| formula | space group | case | functional | V/N [Å³/atom] | lab value |
|---|---|---|---|---|---|
| ZrCo2P2 | P-3m1 | at a pressure of 3 GPa | r2SCAN+rVV10 | 14 | - |
| MgHgIrCu3 | R3m | - | HSE06 hybrid DFT | 15 | - |
| ordered In0.5Al0.5BP2 | Pmm2 | at a pressure of 2.5 GPa | HSE06 hybrid DFT | 16 | - |
| HgPb3Sn2Te6 | C2/m | - | PET-OMAD-S (machine-learned potential) | 31 | - |
| SrNi2Al | R-3m | - | DFT-LDA | 19 | - |
| ordered Cd0.5Mg0.5S | R3m | - | HSE06 hybrid DFT | 24 | - |
| AlB3P2As2 | P3m1 | - | r2SCAN meta-GGA | 15 | - |
| Co2PdSn4 | R-3m | (0001) plane strained biaxially by +1.5% | DFT (PBEsol) | 19 | - |
| Zr2AgCu | P4mm | - | LAK | 20 | - |
| ordered Si0.5Ge0.5 | Imm2 | - | DFT (PBEsol) | 21 | - |
| RbAgSe | P4/nmm | - | r2SCAN+rVV10 | 27 | - |
| TaPt5 | Cmmm | at 8 GPa | r2SCAN+SOC | 15 | - |
| ordered In0.5Al0.25Ga0.25Se | C2 | - | MACE-MPA-0 (machine-learned potential) | 28 | - |
| bcc Ba | - | - | DFT-LDA | 54 | volume 62.50 Å³/atom (5 K, diffraction) |
| CsMg4SbBi2 | P4/mmm | - | DFT-LDA | 31 | - |
| LaAu2InO4 | P-3m1 | - | rev-vdW-DF2 | 17 | - |
| Pt3Au2 | P-3m1 | - | SevenNet-l3i5 (machine-learned potential) | 17 | - |
| CdIn2GeN4 | I-42m | - | HSE06 hybrid DFT | 14 | - |
| TaRuRhGa | F-43m | - | r2SCAN meta-GGA | 15 | - |
| Na2AlH5 | P4/mmm | - | r2SCAN meta-GGA | 12 | - |
| Nb4Pd | C2/m | - | r2SCAN meta-GGA | 17 | - |
| Sr3STe2 | I4/mmm | - | DFT (PBEsol) | 33 | - |
| alpha-BeO | - | - | HSE06 hybrid DFT | 7 | volume 6.90 Å³/atom (diffraction) |
| ScMo5 | C2/m | - | HSE06 hybrid DFT | 16 | - |